Computed values

| Compound | Symmetry | Case | experimental value | Functional | Remark | Energy of formation [eV per atom] |
|---|---|---|---|---|---|---|
| Y8O8STe3 | P4/mmm | - | - | DFT-r2SCAN | doubtful: it includes the strain energy of another functional's geometry | -3.32 |
| FeCoNi6 | P4/mmm | - | - | DFT-PBE | doubtful: it includes the strain energy of another functional's geometry | -0.01 |
| AuZr2 | I4/mmm | - | - | DFT-r2SCAN | doubtful: it includes the strain energy of another functional's geometry | -0.47 |
| Ag6CTe | P-6m2 | - | - | DFT-PBE | - | 0.67 |
| HfZrGe2O8 | I-4m2 | - | - | DFT-PBEsol | - | -2.69 |
| BaSr2Ru3O9 | P4/mmm | - | - | SCAN | doubtful: it includes the strain energy of another functional's geometry | -2.06 |
| Tm2Mn2Ge3Si | Immm | - | - | DFT-PBE | - | -0.40 |
| GeSi7C8 | R3m | - | - | MACE-MPA-0 (machine-learned potential) | - | -0.18 |
| Zr6PtGa2 | P-62m | - | - | SevenNet-0 (machine-learned potential) | - | -0.55 |
| willemite-II Si3N4 | - | - | Si3N4 (β, P63): formation enthalpy = -827.8 kJ/mol | revPBE | doubtful: it includes the strain energy of another functional's geometry | -0.73 |
| ScAlN2 | Cm | - | - | AM05 | doubtful: it includes the strain energy of another functional's geometry | -1.65 |
| Pb8S2Se3Te3 | Pmm2 | - | - | SevenNet-l3i5 (machine-learned potential) | - | -0.48 |
| Bi2FeAlO6 | C2/m | - | - | WC | doubtful: it includes the strain energy of another functional's geometry | -1.62 |
| SrV2AgO6 | Cmmm | - | - | PBE+U | - | -2.25 |
| CaTiCl5 | C2/c | - | - | DFT (LDA) | doubtful: it includes the strain energy of another functional's geometry | -2.09 |
| K2InGaSe4 | I-42m | - | - | DFT-PBEsol | - | -0.91 |
| Na8Al3InPb4 | P-6m2 | - | - | PET-MAD-S 1.6 (machine-learned potential) | - | -0.08 |
| ScGe2GaSe5 | P3m1 | - | - | rVV10 | - | -0.67 |
| LuGa2AlO6 | R3 | - | - | MACE-MPA-0 (machine-learned potential) | - | -2.69 |
| Al8BC5 | R-3m | - | - | DFT-PBE | doubtful: it includes the strain energy of another functional's geometry | -0.07 |
| rock-salt YN | Fm-3m | - | formation enthalpy = -299.2 kJ/mol (cubic, 298 K) | DFT-r2SCAN | doubtful: it includes the strain energy of another functional's geometry | -2.03 |
| CrNbSe2O10 | P4 | - | - | DFT-PBEsol | - | -1.25 |
| Pb2GeGa5 | P3m1 | - | - | PET-MAD-S 1.6 (machine-learned potential) | - | 0.10 |
| PbSi3Ge4 | Pm | - | - | PET-MAD-S 1.6 (machine-learned potential) | - | 0.15 |
| FePt | Pm-3m | - | FePt (P4/mmm): formation enthalpy = -45.9 kJ/mol (give or take 0.02) | AM05 | not the ground state | -0.01 |
| IrOS | P3m1 | - | - | rev-vdW-DF2 | - | -0.41 |
| ZrGe3O8 | P2/m | - | - | DFT (LDA) | - | -2.46 |
| HfZr3O8 | R-3m | - | - | DFT-PBE | - | -3.41 |
| ScNiZn | Cmcm | - | - | DFT-PBEsol | - | -0.49 |
| K3Cl2Br | P-6m2 | P-6m2 ordering, 25% unlike pairs | - | MACE-MPA-0+D3(BJ) (machine-learned potential) | - | -2.09 |
| PbZrO3 | Pnma | - | - | SevenNet-0 (machine-learned potential) | - | -2.46 |
| AlAgTe2 | P-421m | - | - | DFT (LDA) | - | -0.16 |